First-principles data

## WZ AlAs, +1% uniaxial strain along [0001]
rSCAN results
atomic volume: 23.0 Å³ per atom
lab value: unstrained AlAs (F-43m): volume = 22.67 Å³/atom (diffraction)

## TaNbFe4 [P-3m1]
MACE-MPA-0 (machine-learned potential) results
atomic volume: 13.3 Å³ per atom

## Ti7Ru [I4/mmm]
MACE-MPA-0 (machine-learned potential) results
atomic volume: 16.4 Å³ per atom

## BeAs2 [C2/c], +0.8% biaxial strain in the (001) plane
DFT (PBEsol) results
atomic volume: 19.0 Å³ per atom

## Ti5Ta [P-62m], -2.4% uniaxial strain along [0001]
PBEsol+SOC results
atomic volume: 16.8 Å³ per atom

## Nb4VRh5 [P4/mmm]
GAM results
atomic volume: 15.6 Å³ per atom

## PbBi3Fe3TiO12 [R3]
MACE-MPA-0 (machine-learned potential) results
atomic volume: 13.1 Å³ per atom

## U2SbN2 [P-3m1]
DFT (PBEsol) results
atomic volume: 18.0 Å³ per atom
lab value: U2SbN2 (I4/mmm): volume = 18.70 Å³/atom (diffraction)

## PbGeSi4N8 [I-4]
DFT (PBEsol) results
atomic volume: 11.0 Å³ per atom

## YbAu3B2 [P6/mmm]
MACE-MPA-0 (machine-learned potential) results
remark: doubtful: it relaxed to a cell whose proportions differ from the given one's by over 8%
atomic volume: 16.1 Å³ per atom

## Y6Cu6InGe2 [C2/m], at 5 GPa
r2SCAN meta-GGA results
atomic volume: 19.1 Å³ per atom

## ordered Hg0.4Zn0.6Se0.8Te0.2 [R3m]
Stillinger-Weber (force field) results
atomic volume: 25.9 Å³ per atom

## Ag2CdSiTe4 [Aem2]
PET-OMat-S (machine-learned potential) results
atomic volume: 32.8 Å³ per atom

## V4MoGe3 [I4/mcm]
HSE06 hybrid DFT results
atomic volume: 13.8 Å³ per atom

## Mn5Pt4Au [P4/mmm]
DFT (PBEsol) results
remark: not the ground state
atomic volume: 14.6 Å³ per atom

## C6H18N8O6S2 [P-1], -2.4% biaxial strain in the (001) plane
r2SCAN+D3(BJ) results
atomic volume: 8.7 Å³ per atom
lab value: unstrained C6H18N8O6S2 (P-1): volume = 9.19 Å³/atom (100 K, diffraction)

## SrPd2AsP3 [Imm2], +1.6% biaxial strain in the (010) plane
r2SCAN+SOC results
atomic volume: 20.7 Å³ per atom

## ordered AuIn0.25Ga0.25Al0.5S2 [Amm2]
DFT (PBEsol) results
atomic volume: 21.3 Å³ per atom

## ordered W0.25Mo0.75S0.5Se1.5 [P-6m2]
r2SCAN+D3(BJ) results
atomic volume: 19.8 Å³ per atom

## Ba4Hf3O10 [I4/mmm]
r2SCAN meta-GGA results
atomic volume: 15.3 Å³ per atom

## Te2Se [P63mc], +3% uniaxial strain along [0001]
rev-vdW-DF2 results
atomic volume: 30.5 Å³ per atom

## In2GaBP4 [I-42m]
PBEsol0 results
atomic volume: 19.7 Å³ per atom

## Sc6S2OSe6 [Imm2], -1.2% biaxial strain in the (001) plane
DFT (PBEsol) results
atomic volume: 29.3 Å³ per atom

## ordered Hf0.5Zr0.5IrCoIn [P-4m2], -1.6% biaxial strain in the (001) plane
r2SCAN meta-GGA results
atomic volume: 16.2 Å³ per atom

## Ca3La6BC2Ge3 [C2/m]
r2SCAN meta-GGA results
atomic volume: 26.6 Å³ per atom

## Ag6ZnGa [P4/mmm]
DFT-LDA results
atomic volume: 15.7 Å³ per atom

## Sc2Ti2O7 [Fd-3m], at 4 GPa
HSE06 hybrid DFT results
atomic volume: 10.5 Å³ per atom

## CoNi3Si4 [Pmc21]
DFT (PBEsol) results
atomic volume: 11.7 Å³ per atom

## KCaHf2O6 [Cmmm]
r2SCAN meta-GGA results
atomic volume: 13.6 Å³ per atom

## Au4Sn2BiSb [I-4m2]
DFT (PBEsol) results
atomic volume: 23.2 Å³ per atom

## A15 Cr3Ge
MACE-MPA-0 (machine-learned potential) results
atomic volume: 12.1 Å³ per atom

## LiO2Br [P42/ncm], +1.2% biaxial strain in the (001) plane
HSE06+D3 results
atomic volume: 14.4 Å³ per atom